First-principles data

## wolframite-type NiMoO4 in P2/c, -2% biaxial strain in the (001) plane
PBEsol+DMFT results
largest long-lived d-shell local moment in the paramagnetic state: 1.819 Bohr magnetons
highest instantaneous on-site magnetic moment of the d electrons: 1.875 Bohr magnetons

## β-Li3PO4 in Pmn21
LDA results
calculated bandgap: 5.9 eV
experiment: Li3PO4 (Pnma): optical gap 8.16 eV (single crystal, 293 K, optical absorption edge at K = 100 cm-1)

## Pb2CdSTe2 in No. 139
r2SCAN results
hole effective mass m_h* harmonically averaged over directions: 0.139 m0

## La4In5S13 (lanthanum indium sulfide) in No. 55
LDA results
density of states within about 0.4 eV of the Fermi energy: 0.154 states/eV per atom

## B3N2P in Fmm2
RPA@r2SCAN results
formation energy per atom: -0.5 eV atom⁻¹

## Mo3S5Se in No. 146, on the lattice of Sn3S5Se
evGW0@r2SCAN results
calculated bandgap: 1.0 eV

## intermetallic Ti8CdCu3 in No. 12, +2.4% uniaxial strain along [001]
LDA results
density of states within about 0.4 eV of the Fermi energy: 0.971 states/eV per atom

## KLiZnO2 (potassium lithium zinc oxide) in No. 12, +2.4% uniaxial strain along [001]
PBEsol results
atomic volume: 13 Å³/atom

## AgSc2CSn in P4/mmm
PBEsol results
density: 6.254 g/cm³
⟨d_NN⟩: 2.393 Å
a-axis length: 4.466 Å
unit cell dimension c: 4.373 Å
⟨d_NN⟩ (Ag site, 2-fold coordination): 2.186 Å

## Cs2SrCdSb2 (cesium strontium cadmium antimonide) in No. 115
PBEsol results
lowest zone-center optical phonon frequency (negative if imaginary): 42.54 cm⁻¹

## U2CoPtGe in Pmc21
LDA results
density of states within about 0.2 eV of the Fermi energy: 1.692 states/eV per atom
maximum atom-resolved spin moment: 0.002 Bohr magnetons

## BiN2F5 in No. 71
evGW@r2SCAN results
calculated direct band gap: 8.232 eV